DFT results

* Ag2Au4Zn in Cmmm: r2SCAN cell volume per atom 17.2 Å3/atom
* Sc3CoAl3Sn2 in P-62m: r2SCAN cell volume per atom 19.0 Å3/atom
* Hf4TaFe5 in P4/mmm: r2SCAN cell volume per atom 15.2 Å3/atom
* Y4Au3Si in Pmm2: r2SCAN cell volume per atom 23.7 Å3/atom
* MgAg2Sn in P4/mmm: r2SCAN cell volume per atom 19.4 Å3/atom
* Co3Ni in Cmmm: r2SCAN cell volume per atom 10.7 Å3/atom
* TaNb14W in Cmmm: r2SCAN cell volume per atom 17.9 Å3/atom
* TaV6Mo5 in Cmmm: r2SCAN cell volume per atom 14.5 Å3/atom
* Na2Mg2US6 in C2/m: r2SCAN cell volume per atom 22.1 Å3/atom
* Mg2PdBi2 in Ibam: r2SCAN cell volume per atom 24.2 Å3/atom
* Pd8P2Te in C2/m: r2SCAN cell volume per atom 15.5 Å3/atom
* trirutile copper(II) tantalate: r2SCAN cell volume per atom 11.4 Å3/atom
* LaGa3Ge in Cmcm: r2SCAN cell volume per atom 21.0 Å3/atom
* YMnCrO5 in P21/c: r2SCAN+U cell volume per atom 11.0 Å3/atom
* Ra2CuPoO6 in I4/mmm: r2SCAN+U cell volume per atom 15.1 Å3/atom
* Ca8Pt2Zn in Cm: r2SCAN cell volume per atom 30.7 Å3/atom
* SrScSi4 in Pbam: r2SCAN cell volume per atom 20.2 Å3/atom
* Mo3RuBe8 in P3m1: r2SCAN cell volume per atom 10.1 Å3/atom
* SrCo2Al9 in P6/mmm: r2SCAN cell volume per atom 17.3 Å3/atom
* Sr3InO in C2/m: r2SCAN+rVV10 cell volume per atom 32.3 Å3/atom
* CaAgO2 in Cmme: r2SCAN cell volume per atom 13.3 Å3/atom
* Yb4Rh7Sb6 in Im-3m: r2SCAN cell volume per atom 19.5 Å3/atom [experiment: volume 19.05 Å³/atom (293 K, diffraction)]
* Li2CdRuF8 in Cmmm: r2SCAN cell volume per atom 12.1 Å3/atom
* TaRu2Pt in P4/mmm: r2SCAN cell volume per atom 14.8 Å3/atom